Simulation summary

## C3H6MoN2O6 (space group P21/m, monoclinic), at 1.5 GPa
LDA results
calculated Eg (direct): 2.648 eV

## Ru2CoAl4 (space group R-3m, rhombohedral)
PBEsol results
average DOS within approximately ±0.2 eV of the Fermi level: 0.508 states/eV per atom
G_Hill: 65.48 GPa
Young's modulus E in the Hill approximation: 173.8 GPa
elastic stiffness constant C11: 272.4 GPa
elastic stiffness constant C12: 126.0 GPa
elastic stiffness constant C13: 108.2 GPa

## Cu2SnS3 (space group Immm, orthorhombic)
r2SCAN results
average DOS within approximately ±0.2 eV of the Fermi level: 0.519 states/eV per atom

## Pb2HfNbO6 (space group P4/mmm, tetragonal), ordered, space group P4/mmm, 33% unlike pairs
r2SCAN+SOC results
remark: doubtful: it includes the strain energy of another functional's geometry
energy difference ΔE with respect to the Fm-3m ordered configuration: -3.140 meV/atom

## alpha-NbO2
MACE-MPA-0 (machine-learned potential) results
ΔEf: -2.61 eV per atom
expt.: formation enthalpy = -799.3 kJ/mol (298 K)

## kesterite Ag2ZnSiS4
PET-MAD-S 1.6 (machine-learned potential) results
ΔEf: -0.64 eV per atom

## double perovskite Ca2CoWO6, ferromagnetic (001) sheets with alternating magnetization
PBEsol results
largest local magnetic moment (spin contribution): 2.526 Bohr magnetons
relative energy (reference: run with ferromagnetic initial moments): 32.70 meV per Co atom

## Mo3Co3Ni2 (space group Pmm2, orthorhombic), fixed Mo3Co3Pt2 cell
PBEsol results
magnetic moment: 0.55 μ_B/atom

## W4Te7Se (space group Cm, monoclinic)
rev-vdW-DF2 results
remark: doubtful
me*: 0.46 m_e

## NiGe4 (space group P3121), +2% biaxial strain in the (0001) plane
WC results
average DOS within approximately ±0.4 eV of the Fermi level: 0.385 states/eV per atom

## Nb2MoO8 (space group Cmm2, orthorhombic), +3% equibiaxial strain in (001), other strain components zero
MGGAC results
hole effective mass (harmonic mean over directions): 2.534 m_e

## PtSe5SF2 (space group P1, triclinic), fixed NiSe5SF2 cell
HSE06 results
calculated bandgap energy: 1.79 eV

## Cs3AsO2S2 (space group Imm2, orthorhombic)
r2SCAN results
calculated Eg (direct): 3.461 eV

## La3Pd4Cd4 (space group Immm, orthorhombic)
PBEsol results
ΔEf: -0.61 eV per atom

## Ba2Li2HfS5 (space group C2/m, monoclinic)
PBEsol results
cell volume per atom: 22.5 Å³ per atom

## 3R-AgScO2
B3LYP results
bulk elastic modulus: 126 GPa

## MgIn2Se4 (space group P-42m, tetragonal)
r2SCAN results
ΔEf: -0.92 eV per atom

## AlB2-type ZrB2
SevenNet-l3i5 (machine-learned potential) results
cell volume per atom: 10.4 Å³ per atom
expt.: volume = 10.18 Å³/atom (diffraction)

## SrCd2YTe4 (space group Imma, orthorhombic), ordered, space group Imma, 62% unlike pairs
PBEsol results
cell volume per atom: 30.0 Å³ per atom

## ZrSe2O6 (space group P-3m1, trigonal), (0001) in-plane biaxial strain of -3%
HSE06+D3 results
remark: doubtful: it relaxed to a cell whose proportions differ from the given one's by over 8%
cell volume per atom: 16.9 Å³ per atom

## PbMoF6 (space group P312, trigonal)
PBEsol results
largest local magnetic moment (spin contribution): 1.647 Bohr magnetons

## WNb (space group R-3m, rhombohedral)
AM05 results
remark: doubtful: it includes the strain energy of another functional's geometry
ΔEf: 0.44 eV per atom

## Ga3InAs4 (space group P3m1, trigonal)
PBEsol results
cell volume per atom: 24.1 Å³ per atom

## Mn3Al4 (space group Immm, orthorhombic)
r2SCAN results
magnetic moment: 1.24 μ_B/atom